Computed values

Formula	Space group	System	Functional	Remark	Volume [Å³ per atom]	expt.
CsRbPt₃S₄	Cmcm	-	DFT (r2SCAN)	-	26.5	-
Mg2CdV2O8	P21/c	-	PBE+U	-	15.2	-
NaNbO3	R3c	-	DFT (PBE)	-	12.3	volume 11.93 Å³/atom (84 K, diffraction)
cubic perovskite lead titanate	-	at 2.5 GPa	CHGNet 0.3.0 (machine-learned potential)	-	12.4	PbTiO3 (P4mm) at ambient pressure: volume 12.62 Å³/atom (298 K, diffraction)
ReMn₂O₆	P4₂/mnm	-	PBE+U	-	11.3	-
K₂TaNbO₆	P4/mmm	-1% biaxial strain in the (001) plane	DFT (PBE)	-	12.8	-
SrAl₂Te₄	I422	-	PET-OMat-S (machine-learned potential)	-	34.2	-
SrLa₂Hf₃O₉	P3̄m1	-	SevenNet-0 (machine-learned potential)	-	14.2	-
GaAlO₃	R3c	-0.8% biaxial strain in the (0001) plane	DFT (PBE)	-	9.3	-
TiSiO₄ (titanium orthosilicate)	P6̄m2	-0.5% uniaxial strain along [11-20]	rigid-ion Morse (force field)	-	20.0	-
Cd₄SnS₃Te₂	I4mm	-	DFT (LDA)	-	23.0	-
WMo₂ReS₈	Pmm2	-0.75% uniaxial strain along [001]	GFN1-xTB (tight binding)	doubtful: it relaxed to a cell whose proportions differ from the given one's by over 8%	17.4	-
NbNBr	Pmn2₁	-	SevenNet-0 (machine-learned potential)	-	24.9	-
MgCdCu₂O₄	R3m	-	DFT (PBEsol)	-	12.4	-
In₃BN₄	Cm	-	GFN1-xTB (tight binding)	-	14.3	-
Sc₂InGa₃N₆	Pm	-0.75% biaxial strain in the (010) plane	PET-OMat-S (machine-learned potential)	-	10.8	-
skutterudite LaRu₄P₁₂	-	-1.6% biaxial strain in the (111) plane	DFT (r2SCAN)	-	15.2	-
ordered CdSe₀.₄Te₀.₆	C2/m	-	DFT (PBE)	-	26.8	-
B2 MgAu	Pm-3m	at 8 GPa	DFT (PBEsol)	-	16.1	MgAu (Pm-3m) at ambient pressure: volume 17.48 Å³/atom (diffraction)
GeSi₅	Pmma	-2.4% uniaxial strain along [010]	DFT (r2SCAN)	-	20.2	-
ScNbGe₂	Amm2	-	DFT (PBE)	-	18.3	-
beta-tin	I4₁/amd	-	PET-OMat-S (machine-learned potential)	-	28.5	volume 27.06 Å³/atom (298 K, diffraction)
SiO₂ (silica)	P6₂22	-3% biaxial strain in the (11-20) plane	PBE+D3(BJ)	-	13.5	unstrained SiO2 (P6222): volume 13.23 Å³/atom (diffraction)
TaTi3Si3Ge	Pm	-	vdW-DF-cx	-	15.1	-
Mn₃RhN	Pm3̄m	-	PET-OMat-S (machine-learned potential)	-	11.9	-
TaMoIrCo₅	Amm2	+3% biaxial strain in the (001) plane	DFT (PBE)	-	12.9	-
In₂GaAlO₆	P6̄m2	+1% biaxial strain in the (11-20) plane	MACE-MPA-0 (machine-learned potential)	-	11.7	-
SrCaHf2O6	P4/mmm	-	DFT (PBEsol)	-	13.6	-
ordered Ta₀.₅Nb₀.₅N	C2/m	-3% biaxial strain in the (001) plane	MACE-MPA-0 (machine-learned potential)	-	10.4	-
In₆PNAs₄	Pmm2	-	GFN1-xTB (tight binding)	-	25.3	-
Pd2InAl3	Fmm2	-	DFT (PBEsol)	-	16.9	-
CsAlSe₂	Fd3̄m	-	MACE-MPA-0 (machine-learned potential)	-	39.8	-